Computed values

When ordered In0.5Al0.5N (P-6m2) is calculated with MACE-MPA-0 (machine-learned potential), the mean atomic volume is 13 Å³ per atom.

When IrCuAl2 (P4/mmm) is calculated with PET-MAD-S 1.6 (machine-learned potential), the mean atomic volume is 13 Å³ per atom.

When ordered Mg0.75Zn0.25O (Cmmm) is calculated with r2SCAN+rVV10, the mean atomic volume is 9 Å³ per atom.

We ran PBE on LaYSc2O6 (P-3m1) and found that its mean atomic volume is 14 Å³ per atom.

In experiments on AlSb (F-43m), the volume is 28.86 Å³/atom (diffraction). When zinc-blende aluminum antimonide is calculated with RPBE, the mean atomic volume is 31 Å³ per atom.

In experiments on AgInSe2 (I-42d), the volume is 27.27 Å³/atom (diffraction). We ran SevenNet-l3i5 (machine-learned potential) on CuAu-ordered AgInSe2 (P-4m2) and found that its mean atomic volume is 29 Å³ per atom.

When iron(III) antimonate (Cmmm) (uniaxial [010] strain of -1.2%) is calculated with r2SCAN, the mean atomic volume is 11 Å³ per atom.

We ran SevenNet-l3i5+D3(BJ) (machine-learned potential) on Al2PAs (R3m) and found that its mean atomic volume is 21 Å³ per atom.

We ran PBE on InAl2GaO6 (R3) and found that its mean atomic volume is 10 Å³ per atom.

We ran revTPSS on Cs2AgYI6 (Fm-3m) and found that its mean atomic volume is 44 Å³ per atom.

We ran PBEsol on CuAu-ordered InGaSb2 (P-4m2) (-1% biaxial strain in the (001) plane) and found that its mean atomic volume is 31 Å³ per atom.

We ran PBE on LiTiPt2 (Fm-3m) and found that its mean atomic volume is 15 Å³ per atom.

We ran r2SCAN on PdNiSi (F-43m) and found that its mean atomic volume is 14 Å³ per atom.

We ran PBEsol on ThPd4Al8 (I4/mmm) and found that its mean atomic volume is 16 Å³ per atom.

When InGaPAs (P3m1) is calculated with PET-OMat-S (machine-learned potential), the mean atomic volume is 25 Å³ per atom.

When Co2NCl (P-4m2) is calculated with PBE, the mean atomic volume is 13 Å³ per atom.

We ran vdW-DF-C09 on Ba2BiTaO6 (P21/c) and found that its mean atomic volume is 16 Å³ per atom.

When In2Ga2PAs2Sb (Pmm2) (uniaxial [001] strain of -1.6%) is calculated with PBEsol, the mean atomic volume is 26 Å³ per atom.

Experimentally, AgGaTe2 (I-42d) has a volume of 29.51 Å³/atom (diffraction). We ran PBEsol on silver gallium telluride (I-42d) and found that its mean atomic volume is 30 Å³ per atom.

When GaAl2N3 (P3m1) (+1% biaxial strain in the (0001) plane) is calculated with PET-MAD-S 1.6 (machine-learned potential), the mean atomic volume is 11 Å³ per atom.

We ran MACE-MPA-0+D3(BJ) (machine-learned potential) on Cd3Se2Te (P3m1) ((0001) in-plane biaxial strain of +2%) and found that its mean atomic volume is 32 Å³ per atom.

When gallium vanadate (P-421m) is calculated with PBE, the mean atomic volume is 11 Å³ per atom.

When Hf3Zr2O10 (I4/mmm) (+3% biaxial strain in the (001) plane) is calculated with PBEsol, the mean atomic volume is 11 Å³ per atom.

We ran SevenNet-0 (machine-learned potential) on ZrW2TiSi4 (Pmm2) ((100) in-plane biaxial strain of +0.5%) and found that its mean atomic volume is 16 Å³ per atom.